Simulation summary

Task: estimate the SCAN result for a germanium-on-boron substitution (site 3 of 3) in AlBP2 in P3m1, No. 156 (1 in 9) (remark: doubtful).
Answer: net spin magnetization integrated over the cell 0.125 μ_B and maximum atom-resolved spin moment 0.014 μ_B

Task: estimate the MACE-MPA-0+D3(BJ) (machine-learned potential) result for InGaSSe in R3m, No. 160 (remark: without LO-TO splitting).
Answer: top zone-centre optical mode 278 cm-1

Task: estimate the GLLB-SC result for the (100) surface of In2AlAs3 in I-4m2 (6.3 Å film).
Answer: calculated band gap 0.93 eV

Q: What does r²SCAN give for W substituting for Ta in Ta2NbGe6 in C222 (1 in 8)?
A: The ΔE_sub is 1.18 eV.

Task: estimate the PBE result for GaAl2NAs2 in Imm2.
Answer: DOS near EF (about ±0.2 eV) 0.027 states/eV per atom

Q: What does rev-vdW-DF2 give for V3Sb2 in R-3m, No. 166 (remark: doubtful: it includes the strain energy of another functional's geometry)?
A: The E_form is -0.14 eV/atom.

Task: estimate the PBE result for a bromine-on-sulfur substitution (next to 3 Cr and 1 Cu) in CuAlCr4S8 in I-4m2, No. 119 (1 in 16).
Answer: ΔE_sub 0.79 eV

Task: estimate the HSE06 result for a (100) slab of SnPbSeTe in P4/nmm, No. 129 (4.4 Å film).
Answer: calculated band gap 1.61 eV

Task: estimate the PBEsol result for a (10-10) slab of Mo3CrN4 in P-3m1, No. 164 (12.2 Å film) (remark: doubtful).
Answer: work function Φ 4.86 eV

Q: What does HSE06@PBE give for Si substituting for Sb (3-fold site) in a sheet of Bi2Sb2SeTe2S3 (25% Si)?
A: The electron affinity is 4.74 eV.

Q: What does PBEsol give for a (110) slab of MnZn in Pm-3m, No. 221 (10.4 Å film)?
A: The net spin moment is 1.56 μB/atom.

Q: What does Vashishta (force field) give for zinc-blende indium phosphide?
A: The cell volume per atom is 25.3 A^3/atom.
Experiment gives it a volume of 25.41 Å³/atom (diffraction).